| Compound | Symmetry | Functional | Volume per atom [Å³/atom] | observed |
|---|---|---|---|---|
| Al3Pd4Si | R3, No. 146 | DFT (r2SCAN) | 14.2 | - |
| KAu2Zn3 | P6/mmm | DFT-LDA | 18.9 | - |
| Tb3LiGeTe3 | Pm-3m, No. 221 | DFT (r2SCAN) | 28.1 | - |
| ZnYCsSe3 | Cmcm, No. 63 | r²SCAN+rVV10 | 29.6 | volume = 29.82 Å³/atom (153 K, diffraction) |
| Cs2I5Br | P21/m, No. 11 | r²SCAN+rVV10 | 44.5 | - |
| GeBrCl4 | P-3, No. 147 | r²SCAN+rVV10 | 36.4 | - |
| Lu3Ru3GeAs2 | P-6 | DFT (r2SCAN) | 17.3 | - |
| Pd2KSe3 | R-3m, No. 166 | optB86b-vdW | 24.9 | - |
| SrPdN | P42/mmc | DFT (PBE) | 19.1 | - |
| Bi6NdK | Fm-3m, No. 225 | r²SCAN+rVV10 | 30.8 | - |
| Rb2SiTe3 | P-1 | r²SCAN+rVV10 | 40.0 | - |
| Ta2TiGe2 | P4/mbm, No. 127 | DFT (r2SCAN) | 16.2 | - |